* bismuth sulphide (Bi2S3) (R-3m, #166), under biaxial strain of -0.75% in the (0001) plane: PET-MAD-S 1.6+D3(BJ) (machine-learned potential) cell volume per atom 25.8 A^3/atom [observed: unstrained Bi2S3 (Pnma): volume = 25.36 Å³/atom (diffraction)]
* AlAs2In2Sb (P3m1, #156), under biaxial strain of -0.8% in the (0001) plane: PET-OMat-S+D3(BJ) (machine-learned potential) cell volume per atom 28.2 A^3/atom
* ordered Ge0.375Si0.625 (P3m1, #156), under biaxial strain of -3% in the (0001) plane: Tersoff (force field) cell volume per atom 20.0 A^3/atom
* Ge2Si3 (R3m), -1.2% biaxial strain in the (0001) plane: Tersoff (force field) cell volume per atom 20.6 A^3/atom
* Ag2PbS4Sn (C2/m, #12): LDA cell volume per atom 19.9 A^3/atom
* ordered Ge0.5Si0.5C (P3m1, #156), under biaxial strain of +3.6% in the (11-20) plane: PBEsol cell volume per atom 11.8 A^3/atom
* InGa2As3 (Imm2), +1% biaxial strain in the (010) plane: PBEsol cell volume per atom 24.7 A^3/atom
* Sc2InN3 (I4/mmm): PET-MAD-S 1.6 (machine-learned potential) cell volume per atom 11.8 A^3/atom
* Ba3Se9Ti2Zr (P4mm, #99), under biaxial strain of -2.4% in the (100) plane: PBEsol cell volume per atom 25.3 A^3/atom
* SnSi7 (Amm2), -2% biaxial strain in the (001) plane: r2SCAN cell volume per atom 21.2 A^3/atom
* AgNSn (P6_3mc, #186): PBE cell volume per atom 16.9 A^3/atom
* Ga2SeS (P-6m2), P-6m2 order with 0% unlike pairs: PET-OMat-S+D3(BJ) (machine-learned potential) cell volume per atom 22.9 A^3/atom